DFT results

Crystal & Space group & System & Theory & Remark & Result & experimental value \\
\hline
hexagonal trilithium phosphide & - & -1% biaxial strain in the (11-20) plane & r2SCAN & - & hole effective mass (harmonic mean over directions) 0.678 m_e; E_strained − E_unstrained 1.047 meV/atom; mean in-plane stress σ∥ (positive = tensile) -1.099 GPa & - \\
rhombohedral barium titanium oxide & - & -3% uniaxial strain along [0001] & LDA & - & hole effective mass (harmonic mean over directions) 1.117 m_e; E_strained − E_unstrained 10.77 meV/atom; uniaxial stress (tension positive) -9.264 GPa & - \\
trigonal InB₂N₂P & P3m1, trigonal & - & r2SCAN+SOC & - & hole effective mass (harmonic mean over directions) 0.353 m_e & - \\
2H-carborundum & P6₃mc, hexagonal & - & RPBE & - & hole effective mass (harmonic mean over directions) 0.680 m_e & SiC (phase not stated): hole mass = 1 m_e (mean value) \\
tetragonal AlGa₂Sb₃ & I4̄m2, tetragonal & - & RPBE+D3 & - & hole effective mass (harmonic mean over directions) 0.088 m_e & - \\
Mg6SbAs3 & Cm & - & GLLB-SC & - & hole effective mass (harmonic mean over directions) 0.245 m_e & - \\
trigonal Mg₂CaAs₂ & P3̄m1, trigonal & - & PBEsol+D3(BJ) & - & hole effective mass (harmonic mean over directions) 0.244 m_e & - \\
rock-salt rubidium hydride & Fm3̄m, cubic & - & PBE & - & hole effective mass (harmonic mean over directions) 0.963 m_e; G_Hill 8.55 GPa; Hill-averaged Young's modulus 20.51 GPa; C11 24.13 GPa; C12 5.03 GPa & - \\
InP (indium monophosphide) & - & - & LDA & - & hole effective mass (harmonic mean over directions) 0.110 m_e & hole mass = 0.4 m_e (sphalerite) \\
Ba2ZnN2 & I4/mmm & - & PBEsol & doubtful & hole effective mass (harmonic mean over directions) 0.653 m_e & - \\
ZnO (zinc monoxide) & - & -1% biaxial strain in the (0001) plane & AM05 & - & hole effective mass (harmonic mean over directions) 0.441 m_e; E_strained − E_unstrained 1.907 meV/atom; mean in-plane stress σ∥ (positive = tensile) -2.228 GPa & unstrained ZnO (wurtzite, P63mc): hole mass = 0.59 m_e \\
zinc-blende BP & F-43m & at 10 GPa & GFN1-xTB (tight binding) & - & hole effective mass (harmonic mean over directions) 0.243 m_e & - \\
tetragonal ordered ZnSe₀.₅Te₀.₅ & P4̄m2, tetragonal & +3% uniaxial strain along [001], other dimensions held & PBEsol & - & hole effective mass (harmonic mean over directions) 0.171 m_e; E_strained − E_unstrained 4.967 meV/atom; uniaxial stress (tension positive) 2.282 GPa & - \\
2H-stannic sulfide & - & -2% biaxial strain in the (0001) plane & PBE+D3(BJ) & - & hole effective mass (harmonic mean over directions) 0.548 m_e; G_Hill 23.83 GPa; Hill-averaged Young's modulus 59.68 GPa; C11 143.9 GPa; C12 39.55 GPa & - \\
rhombohedral TaNaN₂ & R3̄m, rhombohedral & - & LDA & - & hole effective mass (harmonic mean over directions) 0.340 m_e & - \\
PbZnS2 & P-4m2 & on the lattice of CdZnS2 & SCAN & - & hole effective mass (harmonic mean over directions) 0.419 m_e & - \\
rhombohedral KN₃ (potassium azide) & R3̄m, rhombohedral & - & r2SCAN & doubtful & hole effective mass (harmonic mean over directions) 2.339 m_e & - \\
chalcopyrite lithium gallium ditelluride & - & - & LDA & - & hole effective mass (harmonic mean over directions) 0.323 m_e & - \\
cubic InCl (indium monochloride) & Fm3̄m, cubic & - & TASK & - & hole effective mass (harmonic mean over directions) 0.407 m_e & - \\
cubic NaI (sodium iodide) & Fm3̄m, cubic & at 0.5 GPa & PBEsol & - & hole effective mass (harmonic mean over directions) 0.707 m_e; G_Hill 10.14 GPa; Hill-averaged Young's modulus 26.01 GPa; C11 42.88 GPa; C12 8.52 GPa & NaI (Fm-3m) at ambient pressure: shear modulus = 8.59 GPa, Young's modulus = 22 GPa, C12 = 9.12 GPa (single crystal, 300 K); NaI (rocksalt, Fm-3m) at ambient pressure: C11 = 30.2 GPa \\
rhombohedral CaCN₂ (calcium carbodiimide) & R3̄m, rhombohedral & at 8 GPa & r2SCAN & - & hole effective mass (harmonic mean over directions) 0.788 m_e & - \\
rhombohedral ordered Ga₀.₅Al₀.₅N & R3̄m, rhombohedral & - & LDA & doubtful & hole effective mass (harmonic mean over directions) 0.866 m_e & - \\
rhombohedral CsO₃Cl & R3m, rhombohedral & on the lattice of RbO3Cl & r2SCAN & - & hole effective mass (harmonic mean over directions) 1.887 m_e & - \\
tetragonal SnCsP & P4/nmm, tetragonal & - & r2SCAN+D3(BJ) & - & hole effective mass (harmonic mean over directions) 1.109 m_e & - \\
cubic cadmium difluoride & - & - & PBEsol+D3(BJ) & - & hole effective mass (harmonic mean over directions) 2.789 m_e & - \\
half-Heusler TiCoSb & F-43m & - & GLLB-SC & - & hole effective mass (harmonic mean over directions) 0.719 m_e & hole mass = 1.9 m_e (half-Heusler C1b, single crystal, heavy holes, ARPES) \\
orthorhombic Li₅NaS₃ & Imm2, orthorhombic & - & PBEsol & - & hole effective mass (harmonic mean over directions) 0.779 m_e; G_Hill 23.95 GPa; Hill-averaged Young's modulus 59.45 GPa; highest Γ-point phonon frequency of the simulation cell 444.6 cm^-1; excess enthalpy over a mechanical mixture of Fm3̄m Li₂S and Fm3̄m Na₂S 35.16 meV/atom; Poisson's ratio (Hill) 0.241 & - \\
rhombohedral NaN₃ (sodium azide) & R3̄m, rhombohedral & - & mBJ & - & hole effective mass (harmonic mean over directions) 2.886 m_e & - \\
cadmoselite (cadmium(II) selenide) & - & - & rSCAN & - & hole effective mass (harmonic mean over directions) 0.261 m_e & hole mass = 0.6 m_e \\
tetragonal Al₂GaP₃ & I4̄m2, tetragonal & +1.6% uniaxial strain along [001] & LDA & - & hole effective mass (harmonic mean over directions) 0.299 m_e; E_strained − E_unstrained 1.445 meV/atom; uniaxial stress (tension positive) 1.471 GPa & - \\
trigonal ordered Mg₀.₅Zn₀.₅Se & P3m1, trigonal & -1.5% biaxial strain in the (0001) plane & revTPSS & - & hole effective mass (harmonic mean over directions) 0.371 m_e; E_strained − E_unstrained 4.696 meV/atom; mean in-plane stress σ∥ (positive = tensile) -1.492 GPa & - \\
AgNCO & R3m & - & PBEsol & - & hole effective mass (harmonic mean over directions) 1.220 m_e; G_Hill 3.51 GPa; Hill-averaged Young's modulus 10.14 GPa; C11 30.39 GPa; C12 25.38 GPa & - \\